C8H18Cl3FeN2O6 (C2): theory against experiment

### Volume
| source | value | notes |
|---|---|---|
| r²SCAN+U+rVV10 | 9.45 Å³/atom | calculated |
| experiment | 9.97 Å³/atom | 293 K, diffraction |